Simulation summary

With PET-MAD-S 1.6 (machine-learned potential), we obtain for Sc5Al (space group P-62m, No. 189) a volume per atom of 23.0 Å3/atom.
Calculations on LuBiO2 (space group R-3m, No. 166) with PBEsol yield a formation enthalpy of -2.45 eV atom⁻¹.
With TM, we obtain for HfSn2PtS8 (space group P3m1, No. 156) (+1.2% biaxial strain in the (0001) plane) a median of the energy distribution of optical transitions of 4.346 eV.
With r²SCAN, we obtain for CaMn2O5 (space group Pmmn, No. 59) (+3% uniaxial strain along [001], other dimensions held) a magnetic moment per atom of 0.00 μ_B/atom.
With MACE-MPA-0 (machine-learned potential), we obtain for OsGaO4 (space group P21/c, No. 14) a lowest zone-center optical phonon frequency (negative if imaginary) of 99.41 cm⁻¹.
With r²SCAN+rVV10, we obtain for Ge2S2SeTe (space group Cm, No. 8) a D(E) averaged from about 0.2 eV below to about 0.2 eV above EF of 0.294 states/eV per atom.
Calculations on Ag3SnF7 (space group R3m, No. 160) with r²SCAN yield a median of the energy distribution of optical transitions of 9.487 eV.
Calculations on HfRh4Ag2Si (space group P4/mmm, No. 123) with HSE06 yield a formation enthalpy of -0.52 eV atom⁻¹.
With LDA, we obtain for silver(II) hexafluoroantimonate (space group P-1, No. 2) (+0.8% biaxial strain in the (001) plane) (remark: doubtful: the average over energy may be far from the value at the Fermi level itself, and can even change the other way) a D(E) averaged from about 0.4 eV below to about 0.4 eV above EF of 0.256 states/eV per atom.
With r²SCAN, we obtain for PbCdTe2 (space group P4/mmm, No. 123) (remark: doubtful) a c-axis lattice parameter of 13.65 Å.
With HSE06, we obtain for CsNiF3 (space group Pm-3m) (remark: not the ground state) a volume per atom of 14.9 Å3/atom. In experiments on CsNiF3 (P63/mmc), the volume is 17.60 Å³/atom (diffraction).
With WC, we obtain for ZrWNbC3 (space group P3m1, No. 156) a D(E) averaged from about 0.2 eV below to about 0.2 eV above EF of 0.359 states/eV per atom.
With PET-OMat-S (machine-learned potential), we obtain for Ag3VF7 (space group Cm, No. 8) (remark: without LO-TO splitting) a highest phonon wavenumber at q = 0 (without LO–TO splitting) of 579 cm⁻¹.
With HSE06, we obtain for Bi2O3 (space group P-421c) (-1% biaxial strain in the (001) plane) a theoretical Eg (direct) of 2.627 eV. Measurements on unstrained Bi2O3 (β, tetragonal, P-421c) find a band gap of 2.58 eV.
Calculations on Mn3Ni (space group I4/mmm, No. 139) (at 2 GPa) with CHGNet 0.3.0 (machine-learned potential) yield a volume per atom of 10.9 Å3/atom.
With RPA@r²SCAN, we obtain for NbAu2 (space group P6/mmm, No. 191) (remark: doubtful: it includes the strain energy of another functional's geometry) a formation enthalpy of -0.15 eV atom⁻¹.